tetraphosphorus nonasulfide [P2_1/c, #14], -1% strain applied along the [100] axis / PET-OMAD-S+D3(BJ) (machine-learned potential) / atomic volume 21.9 Å³/atom [experiment: unstrained P4S9 (P21/c): volume 25.03 Å³/atom (diffraction)]